Simulation summary

In the lab, SiO2 (amorphous, fused quartz glass) shows a density of 2.2 g/cm³ (293 K). In the lab, SiO2 (quartz, P3121) shows a cohesive energy of 434 kcal/mol. When monoclinic SiO₂ (space group Cm) is calculated with DFT (r2SCAN), the mass per unit volume is 1.77 g/cm^3, the decomposition energy (negative if stable) is 21 meV per atom and the E_coh is 6.45 eV/atom.
When MoGe (space group P213) is calculated with hybrid DFT (HSE06), the calculated energy band gap is 0.0 eV.
We ran DFT (r2SCAN) on rhombohedral SrSc₂O (strontium scandium oxide) (space group R3̄m) and found that its B0 is 55 GPa.
When monoclinic Cu₂CdSiTeS₃ (space group Cm) is calculated with DFT (r2SCAN), the mean atomic volume is 21 A^3/atom.
Measurements on Ta2O5 (phase not stated) find a density of 8.2 g/cm³ (printed as specific gravity). Measurements on Ta2O5 (rhombic) find a cohesive energy of 7.1745 eV per atom (0 K). We ran DFT (r2SCAN) on Ta2O5 (space group Pmmn) and found that its mass per unit volume is 7.59 g/cm^3, its decomposition energy (negative if stable) is 13 meV per atom and its E_coh is 7.34 eV/atom.
When tetragonal Bi₃₁RhO₃₂Se₁₆ (space group P4mm) is calculated with DFT (r2SCAN), the mean atomic volume is 19 A^3/atom.
When Co7PtSi16 (space group Fm-3m) is calculated with DFT (r2SCAN), the magnetic moment per atom is 0.0 μB per atom.
We ran DFT (r2SCAN) on tetragonal Ce₃Ta₂N₆ (cerium tantalum nitride) (space group I4/mmm) and found that its ΔHf is -1.6 eV/atom.
We ran DFT (r2SCAN) on orthorhombic LaPd₅Si₃ (lanthanum palladium silicide) (space group Cmcm) and found that its mean atomic volume is 17 A^3/atom.
We ran DFT (r2SCAN) on orthorhombic SrSc₂S₄ (strontium scandium sulfide) (space group Pnma) and found that its mass per unit volume is 3.34 g/cm^3, its decomposition energy (negative if stable) is -39 meV per atom and its E_coh is 5.41 eV/atom.
We ran r²SCAN+rVV10 on the (310) facet of monoclinic CsAuSnS₃ (cesium gold tin sulfide) (space group C2/m) and found that its E_surf is 0.2 J/m2.
When the (112) facet of tetragonal Nb₄NiGa intermetallic (space group P4/mcc) (no spin) is calculated with DFT (r2SCAN), the E_surf is 2.4 J/m2.
Experimentally, Th (Fm-3m) has a volume of 32.86 Å³/atom (diffraction). When fcc Th is calculated with r²SCAN+D4, the mean atomic volume is 32 A^3/atom.
When monoclinic Sr₁₅Cu₈CoO₂₄ (strontium copper cobalt oxide) (space group C2) is calculated with r²SCAN+U, the magnetic moment per atom is 0.0 μB per atom.
When orthorhombic Ti₃ZnO (titanium zinc oxide) (space group Cmcm) is calculated with DFT (r2SCAN), the ΔHf is -1.3 eV/atom.
When hexagonal PmBr₃ (promethium bromide) (space group P6₃/mmc) is calculated with hybrid DFT (HSE06) (remark: 4f levels left out), the calculated energy band gap is 3.5 eV.
We ran DFT (r2SCAN) on orthorhombic TaIrSi (tantalum iridium silicide) (space group Pnma) and found that its fluorine adsorption energy calculated with the r²SCAN functional is -1.982 eV.
We ran r²SCAN+rVV10 on the (101) surface of ZrCuSn (space group Pnma) and found that its E_surf is 1.7 J/m2.
When cubic Ti₄WIr₃ intermetallic (space group Im3̄m) is calculated with DFT (r2SCAN) (remark: the magnetic order is undecided), the largest atomic magnetic moment is 0.13 Bohr magnetons, the saturation magnetic polarisation Js is 0.04 T, the absolute spin polarisation at the Fermi level is 16 % and the E(lowest non-FM order) − E(FM) is 1 meV per magnetic atom.
When cubic SrCa₃O₄ (strontium calcium oxide) (space group Pm3̄m) is calculated with r²SCAN+rVV10, the mass per unit volume is 3.87 g/cm^3, the decomposition energy (negative if stable) is 45 meV per atom and the E_coh is 5.67 eV/atom.
When cubic In₃₁GaN₃₂ (indium gallium nitride) (space group Pm3̄m) is calculated with r²SCANh, the mass per unit volume is 8.55 g/cm^3 and the decomposition energy (negative if stable) is 191 meV per atom.
When monoclinic La₂SiO₅ is calculated with DFT (r2SCAN), the elongation of the equilibrium crystal habit is 1.1, the flatness of the equilibrium crystal habit is 1.12, the dominant facet family's share of the equilibrium crystal shape (ECS) area is 25 %, the Wulff-averaged surface energy is 0.911 J/m2, the formation energy of a 5 nm nanoparticle is -3.494 eV/atom and the particle sphericity from the Wulff construction is 0.91.
We ran r²SCAN+rVV10 on the (114) facet of tetragonal MgZn₃Te₄ (magnesium zinc telluride) (space group P4̄m2) and found that its E_surf is 0.4 J/m2.
We ran r²SCAN+rVV10 on rhombohedral MgAl₁₀O₁₆ (magnesium aluminum oxide) (space group R3m) and found that its shear modulus is 113 GPa and its Young's modulus is 288 GPa.